Computed values

When Zn₂MnRb₃F₉ [P6₃/mmc, #194] is calculated with r2SCAN meta-GGA, the net magnetization is 0.33 μ_B/atom.

We ran DFT (PBE) on Mo₃NbO₈ [C222, #21] and found that its electronic DOS in a window of about ±0.4 eV centered on the Fermi energy is 0.506 states/eV per atom, its spin polarisation in the vicinity of the Fermi level is 48.73 % and its maximum local spin moment is 1.714 μB.

When Ga3PAs2 [Cc] (+0.75% biaxial strain in the (010) plane) is calculated with DFT (PBEsol), the V/N is 22.0 Å³ per atom.

We ran PBE+D3(BJ) on PbTiCSn [Pmm2, #25] (at 3 GPa) (remark: doubtful) and found that its average electron speed at the Fermi level is 4.106 10⁵ m/s.

We ran WC on Al₂CoMo [P4/mmm, #123] and found that its average electron speed at the Fermi level is 3.979 10⁵ m/s.

When SnGeSi [Cm] (+2.4% biaxial strain in the (100) plane) is calculated with optB88-vdW, the V/N is 27.7 Å³ per atom.

We ran MACE-MPA-0 (machine-learned potential) on VTaS₅ [I4mm, #107] and found that its lowest Γ-point phonon frequency excluding acoustic modes (imaginary reported as negative) is -93.96 cm-1.

When ReTiS₄ [P6̄m2, #187] (at 1 GPa) is calculated with r2SCAN+rVV10, the electronic DOS in a window of about ±0.2 eV centered on the Fermi energy is 0.638 states/eV per atom.

We ran AM05 on a two-dimensional (2D) nanosheet of ReVS₄ (+2% biaxial strain in its plane) and found that its harmonic mean of the directional hole effective masses is 2.148 m₀, its E_strained − E_unstrained is 11.07 meV atom⁻¹ and its avg. in-plane σ2D (tension > 0) is 3.083 N/m.

Experiment gives unstrained Cs2SbCl6 (I41/amd) a = 10.465, c = 21.009 Å (powder neutron diffraction). We ran DFT (PBEsol) on Cs₂SbCl₆ [I4₁/amd, #141] (-3% biaxial strain in the (100) plane) and found that its unit-cell edge length c is 20.01 Å, its density is 3.741 g/cm3, its mean nearest-neighbour (NN) spacing is 2.739 Å, its shortest Cs nearest-neighbour distance is 3.514 Å, its largest Cs–ligand distance in the first coordination shell is 3.709 Å and its strain along the (100) plane normal is 2.589 %.

When ZnEuS₂ [R3̄m, #166] is calculated with DFT (PBE), the heat of formation is -1.22 eV/atom.

We ran GW (G0W0@LDA) on Al₂InP₃ [P3m1, #156] and found that its calculated band gap is 1.87 eV.

When GeSnMgO₃ [Pmm2, #25] (at 12 GPa) is calculated with DFT (PBEsol), the calculated lowest direct bandgap is 0.538 eV.

When CoMnSc [Amm2, #38] (-1% biaxial strain in the (100) plane) is calculated with DFT (PBE) (remark: doubtful), the electronic DOS in a window of about ±0.4 eV centered on the Fermi energy is 1.070 states/eV per atom, the spin polarisation in the vicinity of the Fermi level is -0.34 %, the maximum local spin moment is 2.144 μB, the E_strained − E_unstrained is 2.301 meV atom⁻¹ and the average in-plane normal stress (+ tensile, − compressive) is -2.613 GPa.

We ran LAK on a sheet of MoW3Te8 and found that its harmonic mean of the directional hole effective masses is 0.430 m₀.

We ran DFT (PBEsol) on ReCrO₆ [P4mm, #99] and found that its density is 5.468 g/cm3, its mean nearest-neighbour (NN) spacing is 1.746 Å, its unit-cell parameter a is 5.129 Å, its unit-cell edge length c is 3.858 Å and its ⟨d⟩ from the Re site to its 5 NNs is 1.841 Å.